Simulation summary

1. Zr3Sc (Pm-3m): r²SCAN ΔEf 0.05 eV per atom
2. trigonal BaCd2P2 (#164), cell parameters taken from BaCd2As2: PBE elastic stiffness coefficient c33 70.48 GPa, elastic stiffness coefficient c44 23.96 GPa
3. trigonal InGa7Se8 (#156), [1-100]–[0001] shear strain: +1.2%: r2SCAN+rVV10 calculated lowest direct bandgap 1.224 eV
4. zircon-type ScPO4 (#141), (001) in-plane biaxial strain of +0.5%: PBEsol unit-cell parameter a 6.618 Å, length of lattice vector c 5.771 Å, density 3.678 g/cm3, mean NN distance 1.649 Å, minimum first-shell distance around P 1.546 Å, largest P–ligand distance in the first coordination shell 1.546 Å [measured: unstrained ScPO4 (I41/amd): a = 6.574, c = 5.791 Å (diffraction); unstrained ScPO4 (tetragonal, I41/amd): density = 3.7 g/cm³]
5. hexagonal Zr3Al3C5 (#194), (0001) in-plane biaxial strain of +2%: PET-MAD-S 1.6 (machine-learned potential) average volume per atom 12.6 Å^3/atom
6. tetragonal SnSi7 (#115): PET-OMat-S (machine-learned potential) average volume per atom 22.1 Å^3/atom
7. monoclinic Y6ScInN8 (#12), +1.5% axial strain in the [001] direction: PET-OMat-S (machine-learned potential) strain energy 2.410 meV/atom, stress along the uniaxial loading direction (positive for tension) 3.657 GPa
8. orthorhombic MnZr2O5 (#63): PBE+U net magnetization 0.00 μ_B/atom
9. trigonal Zr2SeTe3 (#156): rVV10 (remark: without LO-TO splitting) highest phonon wavenumber at q = 0 (without LO–TO splitting) 219 cm-1
10. hexagonal ErNi2Sn (#194): PBE unit-cell parameter a 5.396 Å, length of lattice vector c 16.44 Å
11. tetragonal Li4NbO4 (#87), pressure: 16 GPa: PBEsol volumetric strain -13.72 %
12. monoclinic PdCu4Al4Sn (#8), (001) in-plane biaxial strain of +1.5%: PBEsol largest Al–ligand distance in the first coordination shell 3.141 Å, out-of-plane strain normal to (001) -1.472 %
13. tetragonal Sr3HfTiO7 (#107), +1.2% axial strain in the [100] direction: PBEsol average volume per atom 13.8 Å^3/atom
14. monoclinic Li2H2NCl (#6): vdW-DF (remark: doubtful: it includes the strain energy of another functional's geometry) ΔEf -0.79 eV per atom
15. trigonal Sc2Ge2Se2S3 (#156): PET-OMat-S (machine-learned potential) (remark: doubtful: it includes the strain energy of another functional's geometry) ΔEf -1.04 eV per atom
16. trigonal Ga2SeS (#156), P3m1-ordered, unlike-pair fraction 0%: MACE-MPA-0+D3(BJ) (machine-learned potential) average volume per atom 23.4 Å^3/atom